ReGa₂ in P6₃/mmc / r2SCAN meta-GGA / volume 16.0 Å³ per atom
Li2O in Fm-3m, at 4 GPa / RPBE / volume 8.3 Å³ per atom; vs measured: Li2O (Fm-3m) at ambient pressure: volume = 8.18 Å³/atom (diffraction)
SrGa₄ in I4/mmm / r2SCAN meta-GGA / volume 20.9 Å³ per atom; vs measured: volume = 21.22 Å³/atom (120 K, diffraction)
Ge₂Si in I4₁/amd / DFT (PBE) / volume 22.7 Å³ per atom